tetragonal V2Si (#140); r²SCAN; lowest ω_opt(Γ) (< 0 if imaginary): 141.3 1/cm
Ta4WMoPt2 (Amm2); PET-OMAD-S (machine-learned potential); G_VRH: 70.56 GPa; VRH-averaged elastic modulus E: 192.6 GPa; Poisson's ratio (Voigt–Reuss–Hill average): 0.365; isotropic aggregate VP: 4.344 km/s; polycrystalline transverse sound velocity: 2.002 km/s; θD^el: 264.1 K
cubic Ba2AlSbO6 (#225); GGA-PBEsol; Poisson's ratio (Voigt–Reuss–Hill average): 0.236; isotropic aggregate VP: 6.578 km/s; polycrystalline transverse sound velocity: 3.865 km/s; θD^el: 549.0 K
hexagonal Gd2O3 (#164), +2.25% shear, axes [1-100] and [0001]; GGA-PBEsol; magnetization M: 2.8 Bohr magnetons per atom
tetragonal V2Mn (#139), (110) biaxial strain, ε = -1%; r²SCAN; lattice strain Δd/d0 of the (110) planes: 0.915 %
tetragonal AlB2N3 (#119); r²SCAN; cell length a: 2.713 Å; cell parameter along the c axis: 11.89 Å; ρ: 3.440 g/cm^3; ⟨dNN⟩: 1.649 Å; minimum distance from N to its nearest neighbors: 1.613 Å; distance from N to its farthest first-shell neighbor: 1.620 Å
tetragonal LaTi2Ir3 (#123); vdW-DF (remark: doubtful: it includes the strain energy of another functional's geometry); ΔHf: -0.8 eV/atom
L10 VIr, ε_biax = +1% in the (100) plane, all other strains zero; revTPSS; DOS within ~0.2 eV of EF: 1.089 states/eV per atom; mean Fermi velocity ⟨vF⟩: 4.467 10⁵ m/s; E_strain: 5.536 meV atom⁻¹; average in-plane stress (σxx + σyy)/2 (tensile > 0): 6.933 GPa
tetragonal CsAgZnTe2 (#119); r²SCAN (remark: doubtful); average ε∞: 6.500; n_avg (long-wavelength limit, mean over directions): 2.550
CaInAlGe2 (P3m1); r²SCAN; volume: 23 Å3/atom
CrB-type NiB, [010] axis strained uniaxially by -4.5%; GGA-PBEsol; volume: 8 Å3/atom [expt.: unstrained NiB (Cmcm): volume 8.02 Å³/atom (diffraction)]
WVS3Se (P3m1), +1.5% biaxial strain in the (0001) plane; rVV10; volume: 19 Å3/atom
orthorhombic La4Pd2Zn3Ag3 (#42); HSE; theoretical energy band gap: 0.0 eV
NaLiHgSiSe4 (I-4); HSE; volume: 26 Å3/atom
monoclinic Pb5SnS2Te4 (#6), (100) biaxial strain, ε = -1.2%; GGA-PBEsol; E_strain: 2.060 meV atom⁻¹; average in-plane stress (σxx + σyy)/2 (tensile > 0): -0.918 GPa
tetragonal V2WRh (#123); GGA-PBEsol (remark: doubtful); mean Fermi velocity ⟨vF⟩: 2.505 10⁵ m/s
kotulskite (PdTe) (#194), [1-100] axis strained uniaxially by -1.2%; GGA-PBEsol (remark: without LO-TO splitting); maximum zone-center phonon frequency (no LO-TO splitting): 184 1/cm
rhombohedral InGaSSe2 (#160); r²SCAN+D3(BJ); lowest ω_opt(Γ) (< 0 if imaginary): 36.19 1/cm
hexagonal MgYAu2 (#194); HSE; theoretical energy band gap: 0.0 eV
trigonal Hf3SSe3Te2 (#156); r²SCAN-L; DOS within ~0.2 eV of EF: 0.154 states/eV per atom
monoclinic AgBSe2 (#9); PET-MAD-S 1.6 (machine-learned potential); B0: 33 GPa
CdAlSbSe (R3m); PBEsol0; theoretical energy band gap: 1.7 eV
tetragonal Al6As5Sb (#115); r²SCAN; volume: 24 Å3/atom
monoclinic NaLiZnGeSe4 (#7); r²SCAN; θD^el: 201.0 K
tetragonal PtAg3 (#123); PET-OMAD-S (machine-learned potential); G_VRH: 46.24 GPa; VRH-averaged elastic modulus E: 125.1 GPa; C11: 237.6 GPa; C12: 74.84 GPa; C13: 121.9 GPa; C33: 166.1 GPa
orthorhombic ZrNb2 (#63); HSE; ΔHf: 0.1 eV/atom
SiSn (Imm2), -1.5% uniaxial strain along [001]; SCAN+rVV10; volume: 28 Å3/atom
rhombohedral Ba2CuO2Cl (#166); GGA-PBEsol; cell length a: 4.232 Å; cell parameter along the c axis: 28.12 Å; ρ: 4.633 g/cm^3; ⟨dNN⟩: 2.290 Å [expt.: a = 4.264, c = 28.57 Å (diffraction)]
tetragonal CrFeIr2 (#119); r²SCAN; magnetization M: 1.2 Bohr magnetons per atom
cubic HfPdCuIn (#216), ε_biax = +4.5% in the (110) plane, all other strains zero; HSE03; DOS within ~0.2 eV of EF: 0.350 states/eV per atom; mean Fermi velocity ⟨vF⟩: 5.742 10⁵ m/s; E_strain: 59.90 meV atom⁻¹; average in-plane stress (σxx + σyy)/2 (tensile > 0): 11.12 GPa
monoclinic Ca3ZnO4 (#6); mBJ; theoretical smallest direct gap: 4.599 eV
monoclinic InGa4SbP4 (#8); HSE; theoretical energy band gap: 1.3 eV